Simulation summary

| Formula | Space group | Case | Method | Remark | Result | expt. |
|---|---|---|---|---|---|---|
| GePb3C3Sn | No. 6 | - | PET-MAD-S 1.6 (machine-learned potential) | - | arithmetic mean of the Voigt and Reuss shear moduli 33.98 GPa; E_VRH 87.57 GPa | - |
| Sr2LiGe3 | No. 58 | uniaxial strain ∥ [010]: -1% | MACE-MPA-0 (machine-learned potential) | - | energy difference ΔE with respect to the unstrained lattice 0.529 meV atom⁻¹; tension-positive uniaxial stress -0.664 GPa | - |
| AuCu2Ag | No. 156 | (10-10) biaxial strain, ε = +2.4% | PBEsol | doubtful | strain perpendicular to the (10-10) plane -2.215 % | - |
| Cu2FeSnS4 (copper iron tin sulfide) | No. 42 | +1.5% [100] uniaxial strain, lateral dimensions fixed | PBEsol | - | mean nearest-neighbour distance 2.290 Å; shortest bond length from Fe to its first coordination sphere 2.253 Å; longest Fe–neighbour distance in the first coordination sphere 2.257 Å | - |
| TaVO5 | P2/m | +2% biaxial strain in the (001) plane | HSEsol | - | calculated Eg^dir 2.537 eV | - |
| wadsleyite (dimagnesium silicate) | - | - | HSE06@PBE | - | calculated Eg^dir 6.624 eV | Mg2SiO4 (forsterite, Pnma): band gap = 8.8 eV (298 K, approximate value) |
| ordered Mg0.25Zn0.75S | No. 215 | (111) biaxial strain, ε = -0.5% | PBE | - | energy difference ΔE with respect to the unstrained lattice 0.517 meV atom⁻¹; average in-plane stress (σxx + σyy)/2 (tensile > 0) -0.667 GPa | - |
| VNb2TaO8 | Cmm2 | -1.5% biaxial strain in the (001) plane, other dimensions held | r2SCAN | - | calculated band gap Eg 0.0 eV | - |
| Ag3Rh3Sb2 | No. 99 | - | r2SCAN | - | mean density of states in a window of roughly ±0.2 eV centred on EF 0.533 states/eV per atom | - |
| Pb6OS5 | No. 12 | - | PBE0@PBE | - | calculated Eg^dir 1.198 eV | - |
| cubic perovskite SrNbO3 | Pm-3m | - | r2SCAN | - | volume per atom 13 Å^3/atom | SrNbO3 (Pnma): volume = 13.07 Å³/atom (diffraction) |
| TiTa2HfO8 | No. 35 | - | PET-OMat-S (machine-learned potential) | - | volume per atom 12 Å^3/atom | - |
| ordered Cd0.5Zn0.5S | No. 156 | - | PBEsol | without LO-TO splitting | maximum zone-center phonon frequency (no LO-TO splitting) 335 1/cm | - |
| La2TiVO6 | P4/mmm | - | PBE | - | crystallographic density Dx 6.445 g/cm^3; mean nearest-neighbour distance 2.121 Å; lattice parameter a 3.937 Å; lattice constant c 7.857 Å; V-site bond length averaged over the 6 nearest neighbours 1.968 Å | - |
| CsCl-type MoTa | - | (111) biaxial strain, ε = +0.5% | vdW-DF-cx | - | lowest zone-center optical phonon frequency (negative if imaginary) 224.4 1/cm | - |
| MoO2 (molybdenum(IV) oxide) | - | atomically thin sheet | PBEsol | - | mean nearest-neighbour distance 2.020 Å; thickness d from the bottommost to the topmost atom 2.432 Å; lattice parameter a 2.795 Å; Mo-site bond length averaged over the 6 nearest neighbours 2.020 Å | - |